Computed values

monoclinic TiSiGe (P2/c, no. 13)
functional: SevenNet-0 (machine-learned potential)
formation energy per atom: -0.51 eV atom⁻¹

rhombohedral aluminum vanadium carbide AlVC₂ (R3m, no. 160)
functional: PET-MAD-S 1.6+D3(BJ) (machine-learned potential)
formation energy per atom: 0.06 eV atom⁻¹

Zn2AlCr3S8 (R-3m)
functional: r2SCAN+rVV10
remark: doubtful: it includes the strain energy of another functional's geometry
formation energy per atom: -1.18 eV atom⁻¹

hexagonal magnesium scandium platinum silicide MgScPtSi (P6₃mc, no. 186)
functional: MACE-MPA-0 (machine-learned potential)
formation energy per atom: -0.76 eV atom⁻¹

rhombohedral MgCaSiCO₆ (R3, no. 146)
functional: DFT-PBEsol
formation energy per atom: -2.44 eV atom⁻¹

monoclinic Bi₂Sb₂S₃TeSe₂ (Pm, no. 6)
functional: SevenNet-0+D3(BJ) (machine-learned potential)
formation energy per atom: -0.32 eV atom⁻¹

Ge2SbAuTe5 (P3m1)
functional: DFT-PBEsol
formation energy per atom: -0.07 eV atom⁻¹

orthorhombic CaAg intermetallic (Cmcm, no. 63)
functional: PET-OMAD-S (machine-learned potential)
formation energy per atom: -0.31 eV atom⁻¹
measured: formation enthalpy = -56 kJ/mol (by solution calorimetry)

marcasite-type ruthenium diantimonide
functional: DFT-PBE
formation energy per atom: -0.23 eV atom⁻¹
measured: formation enthalpy = -50.4 kJ/mol (give or take 0.016, by direct synthesis calorimetry)

monoclinic Ga₄N₃As (Cm, no. 8)
functional: PET-OMAD-S (machine-learned potential)
formation energy per atom: -0.26 eV atom⁻¹

orthorhombic ordered W₀.₅Mo₀.₅O₃ (Amm2, no. 38), 2D form, 1-layer
functional: r2SCAN+rVV10
remark: doubtful: it includes the strain energy of another functional's geometry
formation energy per atom: -2.12 eV atom⁻¹

orthorhombic MoPt₂ intermetallic (Immm, no. 71)
functional: DFT-PBE
formation energy per atom: -0.37 eV atom⁻¹

rhombohedral calcium lead sulfide CaPbS₂ (R3̄m, no. 166)
functional: PET-OMAD-S (machine-learned potential)
formation energy per atom: -1.36 eV atom⁻¹

CuAu-type BiNa
functional: PET-MAD-S 1.6 (machine-learned potential)
formation energy per atom: -0.39 eV atom⁻¹
measured: formation enthalpy = -15.6 kcal/mol (298 K)

cubic ordered AuAl₁.₇₅Ga₀.₂₅ (P4̄3m, no. 215)
functional: SevenNet-l3i5 (machine-learned potential)
formation energy per atom: -0.42 eV atom⁻¹

rhombohedral magnesium zinc tin oxide MgZnSn₂O₆ (R3, no. 146)
functional: SevenNet-0 (machine-learned potential)
formation energy per atom: -1.84 eV atom⁻¹